Simulation summary

| Formula | Space group | Case | Functional | Remark | Result | measured |
|---|---|---|---|---|---|---|
| Cu2NI | I-4m2 | at 2 GPa | LDA | - | volume strain εV -2.083 % | - |
| HgBa2Ca2Cu3O8 | P4/mmm | +2.4% uniaxial strain along [100] | PBEsol | doubtful | D(E) averaged from about 0.4 eV below to about 0.4 eV above EF 0.154 states/eV per atom | - |
| DyMn2Ge | Pnma | - | PBE | - | formation energy -0.18 eV per atom | - |
| O2 Sr1 Zr1 | No. 160 | - | TPSS | doubtful: it includes the strain energy of another functional's geometry | formation energy -2.45 eV per atom | - |
| S | P3121 | - | LDA | doubtful: it relaxed to a cell whose proportions differ from the given one's by over 8% | atomic volume 20.7 Å3/atom | S (Fddd): volume = 26.15 Å³/atom (293 K, diffraction) |
| hexagonal Ni₂In | - | under an applied pressure of 4.5 GPa | r²SCAN | - | atomic volume 13.3 Å3/atom | Ni2In (P63/mmc) at ambient pressure: volume = 13.56 Å³/atom (diffraction) |
| rutile TiO₂ | No. 136 | biaxial ε∥ = +1.2%, (001) plane | r²SCAN | - | calculated electronic band gap 2.39 eV | unstrained TiO2 (rutile, P42/mnm): band gap = 3.02 eV |
| F4 Mn1 Ni1 | No. 65 | biaxial ε∥ = +1%, (001) plane | PBEsol | - | net magnetization 0.50 μB/atom | - |
| Cd1 Mn1 Se2 | No. 6 | (100)-plane biaxial strain: +3%, cell clamped out of plane | mBJ | - | highest spin magnetic moment among all atomic sites 4.294 Bohr magnetons | - |
| Fe2 O1 Se1 | No. 119 | - | HSE06 | not the ground state | calculated electronic band gap 0.00 eV | - |
| Li1 Mn1 Nb1 O4 | No. 74 | - | MACE-MPA-0 (machine-learned potential) | not the ground state | atomic volume 12.8 Å3/atom | - |
| Ag3Au3Sn2 | P-6m2 | - | MACE-MPA-0 (machine-learned potential) | - | compression modulus 75 GPa | - |